SiCO4 (C2221)
functional: DFT-PBEsol
volume: 10.2 Å³/atom

CSi₃ (P3)
functional: DFT-PBE
volume: 14.9 Å³/atom

ordered Sn₀.₅Si₀.₅O₂ (C2)
functional: PBEsol+D3
remark: doubtful: it relaxed to a cell whose proportions differ from the given one's by over 8%
volume: 15.5 Å³/atom

ordered Sn₀.₂₅Si₀.₅Ge₀.₂₅O₂ (Pm)
functional: SevenNet-0 (machine-learned potential)
volume: 9.5 Å³/atom

Al₄SiO₈ (C2/m)
functional: rigid-ion Morse (force field)
volume: 9.2 Å³/atom

Pd₃Pt₂NiSi₃ (Pm)
functional: MACE-MPA-0 (machine-learned potential)
volume: 14.0 Å³/atom

Ge₂Bi₂Se₂Te₃ (Cm)
functional: DFT (LDA)
volume: 29.0 Å³/atom

ordered Cd₀.₂Hg₀.₈Se₀.₈Te₀.₂ (Imm2)
functional: Stillinger-Weber (force field)
volume: 29.2 Å³/atom

B20 cobalt monosilicide (P2₁3)
functional: PET-OMAD-S (machine-learned potential)
volume: 10.5 Å³/atom

Cu2O (Pn-3m)
functional: DFT-PBE
volume: 13.3 Å³/atom
observed: volume 12.97 Å³/atom (diffraction)

Ti₂CuAl (Pmmm)
functional: EAM (force field)
remark: doubtful: it relaxed to a cell whose proportions differ from the given one's by over 8%
volume: 16.1 Å³/atom

In₆P₄SbAs (C222)
functional: DFT-PBEsol
volume: 27.2 Å³/atom

CoNi₂Si₆ (P3̄m1)
functional: PET-OMat-S (machine-learned potential)
volume: 13.1 Å³/atom

Pb₄SnS₃Te₂ (I4mm)
functional: PET-OMAD-S (machine-learned potential)
volume: 28.3 Å³/atom

AlGa₃BAs₅ (R3m)
functional: PET-OMat-S (machine-learned potential)
volume: 21.8 Å³/atom

InSbSe₃ (C2/m)
functional: r2SCAN+D3(BJ)
volume: 26.1 Å³/atom